Zr$_3$InC in Pm$\bar{3}$m by PET-MAD-S 1.6 (machine-learned potential) (remark: without LO-TO splitting) => maximum zone-center phonon frequency (no LO-TO splitting) 548 1/cm
P in R-3m by LDA (remark: without LO-TO splitting) => maximum zone-center phonon frequency (no LO-TO splitting) 583 1/cm [expt.: P (orthorhombic A17 black phosphorus, Cmce): highest zone-centre phonon = 467 cm⁻¹ (Raman)]
AlGa$_2$PAs$_2$ in I$\bar{4}$m2, uniaxially strained by +3% along [100], zero transverse strain by PBEsol (remark: without LO-TO splitting) => maximum zone-center phonon frequency (no LO-TO splitting) 373 1/cm
ordered Mg$_{0.5}$Hg$_{0.5}$S in P3m1 by SevenNet-0 (machine-learned potential) (remark: without LO-TO splitting) => maximum zone-center phonon frequency (no LO-TO splitting) 327 1/cm
InZr$_2$Ti in P4/mmm by PBEsol (remark: without LO-TO splitting) => maximum zone-center phonon frequency (no LO-TO splitting) 253 1/cm
Li2MgSnS4 in P2/m by PBEsol (remark: without LO-TO splitting) => maximum zone-center phonon frequency (no LO-TO splitting) 356 1/cm
Ca$_2$SeF$_2$ in I4/mmm by PET-MAD-S 1.6+D3(BJ) (machine-learned potential) (remark: without LO-TO splitting) => maximum zone-center phonon frequency (no LO-TO splitting) 373 1/cm
Hf$_6$PtAl$_2$ in P$\bar{6}$2m by PET-MAD-S 1.6 (machine-learned potential) (remark: without LO-TO splitting) => maximum zone-center phonon frequency (no LO-TO splitting) 307 1/cm